How well do first-principles methods describe NdVO4 (I41/amd)?

Volume
- calculated, PBE: 14.81 Å³/atom
- calculated, PBE0: 14.47 Å³/atom
- calculated, PBE+D3: 14.57 Å³/atom
- calculated, LDA: 13.94 Å³/atom
- calculated, SCAN: 14.41 Å³/atom
- calculated, HSE06+D3: 14.15 Å³/atom
- calculated, optB86b-vdW: 14.54 Å³/atom
- calculated, HSE06: 14.47 Å³/atom
- calculated, PBE+U: 14.87 Å³/atom
- calculated, revPBE: 15.18 Å³/atom
- calculated, r2SCAN: 14.54 Å³/atom
- calculated, vdW-DF2: 15.45 Å³/atom
- calculated, revTPSS: 14.61 Å³/atom
- calculated, PBEsol: 14.34 Å³/atom
- lab: 14.39 Å³/atom (diffraction)

Band gap
- calculated, r2SCAN+U, with Nd³⁺ and U = 5 eV, on the r2SCAN structure: 3.35 eV
- lab: 3.72 eV (optical gap, zircon, single crystal, 298 K, direct, optical absorption)

Highest zone-center phonon (calculated without LO-TO splitting)
- calculated, r2SCAN: 898 cm⁻¹
- calculated, B3LYP: 898 cm⁻¹
- calculated, PBE+D3: 876 cm⁻¹
- calculated, HSE06: 922 cm⁻¹
- calculated, HSE06+D3: 939 cm⁻¹
- calculated, PBE: 862 cm⁻¹
- calculated, LAK: 897 cm⁻¹
- calculated, LDA: 905 cm⁻¹
- calculated, PBE0: 924 cm⁻¹
- calculated, r2SCAN, harmonic: 898 cm⁻¹
- calculated, r2SCAN0: 944 cm⁻¹
- calculated, vdW-DF2: 835 cm⁻¹
- calculated, PBEsol: 884 cm⁻¹
- calculated, HSEsol: 938 cm⁻¹
- lab: 871 cm⁻¹ (Raman)
- lab: 871.1 cm⁻¹ (Raman)